r2SCAN+rVV10 gives Hf3O2Se2S2 in P-3m1 an average volume per atom of 19.4 Å3/atom.

PBE+U gives Sr2FeOsO6 in P-1 a max. atomic moment of 3.79 Bohr magnetons, a saturation magnetic polarisation Js of 0.00 T and an E(lowest non-FM order) − E(FM) of -10 meV per magnetic atom.

HSE gives CaMg5P4 in P-3m1 a theoretical smallest direct band-gap energy Eg,dir of 2.79 eV, a mass density of 2.32 g/cm³ and an E_hull (compound itself excluded from the hull) of 18 meV atom⁻¹.

r²SCAN predicts that Nb4Pd5Sn5 in I-4 has a ΔEf of -0.30 eV atom⁻¹.

a test of r2SCAN+U's magnetic order (no splitting calculated) predicts that LiMnO2 in Imma has a mean altermagnetic spin-splitting energy calculated with the HSE06 hybrid functional of 0.000 eV.

GGA-PBEsol predicts that RbAgCdTe2 in I-4m2 has a mass density of 6.02 g/cm³.

r²SCAN predicts that MgBe5SiC4 in R3m has a mass density of 2.65 g/cm³, an E_hull (compound itself excluded from the hull) of 135 meV atom⁻¹ and a crystal binding energy relative to isolated atoms of 5.19 eV atom⁻¹.

r²SCAN gives Cs4Mn5Fe3As8 in C222 a mass density of 5.07 g/cm³, an E_hull (compound itself excluded from the hull) of -3 meV atom⁻¹, a crystal binding energy relative to isolated atoms of 3.35 eV atom⁻¹ and a DOS at the Fermi level of 0.46 per eV per atom.

r2SCAN+rVV10 predicts that CsClO3 in R3m has a magnetization M of 0.00 μ_B/atom.

r2SCAN+rVV10 predicts that CsYTe2 in R-3m has a ΔEf of -1.67 eV atom⁻¹.

r2SCANh predicts that Ba2Cd(BO3)2 in C2/m has a magnetization M of 0.00 μ_B/atom.

Experiment gives Cu2MnAl (Fm-3m) a volume of 13.17 Å³/atom (diffraction). r²SCAN gives Cu2MnAl Heusler alloy in Fm-3m an average volume per atom of 12.9 Å3/atom.

HSE gives RuRhGaGe2 in Pcca a theoretical band gap of 0.30 eV.

r²SCAN gives Ba2Zn2GaGe in P-6m2 a mass density of 5.38 g/cm³, an E_hull (compound itself excluded from the hull) of 31 meV atom⁻¹, a crystal binding energy relative to isolated atoms of 2.77 eV atom⁻¹ and a DOS at the Fermi level of 0.41 per eV per atom.

r²SCAN predicts that NbZnGa2 in I-4m2 has a magnetization M of 0.00 μ_B/atom.

HSE predicts that RbLuTa2O7 in I-4m2 has a theoretical smallest direct band-gap energy Eg,dir of 4.37 eV, a mass density of 8.10 g/cm³ and an E_hull (compound itself excluded from the hull) of 75 meV atom⁻¹.